We ran rev-vdW-DF2 on CdSiSe2 [P-6m2] and found that its lattice parameter a is 4.394 Å, its lattice constant c is 12.56 Å, its volumetric mass density is 4.718 g/cm3, its average nearest-neighbor distance is 2.532 Å, its minimum first-shell distance around Cd is 2.730 Å and its largest Cd–ligand distance in the first coordination shell is 2.771 Å. When Pb2ScNbO6 [Amm2] is calculated with PBEsol, the lattice parameter a is 8.030 Å, the lattice parameter b is 5.792 Å, the lattice constant c is 5.894 Å, the volumetric mass density is 7.854 g/cm3 and the average nearest-neighbor distance is 2.030 Å. When GeRuSe4 [Cmmm] is calculated with PBE, the lattice parameter a is 8.289 Å, the lattice parameter b is 8.304 Å, the lattice constant c is 3.940 Å, the volumetric mass density is 5.995 g/cm3, the average nearest-neighbor distance is 2.504 Å and the minimum first-shell distance around Ru is 2.483 Å. We ran r2SCAN+D3(BJ) on In2Al2N3Sb [P3m1] and found that its lattice parameter a is 3.211 Å, its lattice constant c is 14.66 Å, its volumetric mass density is 5.675 g/cm3, its average nearest-neighbor distance is 2.073 Å, its minimum first-shell distance around Al is 1.872 Å and its largest Al–ligand distance in the first coordination shell is 1.933 Å. As measured, MgCuSn (F-43m) has a = 6.224 Å (diffraction). When MgCuSn [F-43m] is calculated with PBEsol, the lattice parameter a is 6.153 Å, the volumetric mass density is 5.891 g/cm3 and the average nearest-neighbor distance is 2.664 Å. We ran rev-vdW-DF2 on MoReTe4 [P-6m2] and found that its lattice parameter a is 3.588 Å, its lattice constant c is 13.72 Å, its volumetric mass density is 8.602 g/cm3 and its average nearest-neighbor distance is 2.719 Å. When Tm3Mn3Sb4 [Fdd2] is calculated with PBE, the lattice parameter a is 13.65 Å, the lattice parameter b is 13.90 Å and the lattice constant c is 9.735 Å. Experimentally, FePt2Ni (P4/mmm) has a = 3.871, c = 3.635 Å (ferronickelplatinum) and a density of 15.39 g/cm³ (ferronickelplatinum). We ran PBE on FePt2Ni [P4/mmm] and found that its lattice parameter a is 2.720 Å, its lattice constant c is 7.403 Å, its volumetric mass density is 15.30 g/cm3, its average nearest-neighbor distance is 2.668 Å, its minimum first-shell distance around Ni is 2.667 Å and its largest Ni–ligand distance in the first coordination shell is 2.720 Å. We ran PBEsol on CoAgCu [P3m1] (-4.5% biaxial strain parallel to (0001)) and found that its lattice parameter a is 2.520 Å, its lattice constant c is 13.33 Å, its volumetric mass density is 10.44 g/cm3, its average nearest-neighbor distance is 2.500 Å, its minimum first-shell distance around Cu is 2.489 Å and its largest Cu–ligand distance in the first coordination shell is 2.741 Å. We ran PBEsol on In2GaAlO6 [Cm] (+4.5% biaxial strain parallel to (001)) and found that its lattice parameter a is 12.68 Å, its lattice parameter b is 3.267 Å, its lattice constant c is 6.193 Å, its volumetric mass density is 5.705 g/cm3, its average nearest-neighbor distance is 1.960 Å and its minimum first-shell distance around In is 2.006 Å. As measured, unstrained Al2O3 (corundum, R-3c) has a density of 3.9 g/cm³ (sapphire). When Al2O3 (aluminium oxide) [R-3] (uniaxially strained by -1% along [0001]) is calculated with PBEsol, the lattice parameter a is 4.823 Å, the lattice constant c is 13.31 Å, the volumetric mass density is 3.790 g/cm3, the average nearest-neighbor distance is 1.851 Å, the minimum first-shell distance around O is 1.835 Å and the largest O–ligand distance in the first coordination shell is 2.014 Å. We ran rev-vdW-DF2 on CuGe2SnO5 [P3m1] (uniaxially strained by +0.75% along [1-100]) and found that its lattice parameter a is 3.188 Å, its lattice constant c is 15.19 Å, its volumetric mass density is 5.089 g/cm3, its average nearest-neighbor distance is 2.018 Å, its minimum first-shell distance around Sn is 2.096 Å and its largest Sn–ligand distance in the first coordination shell is 2.125 Å.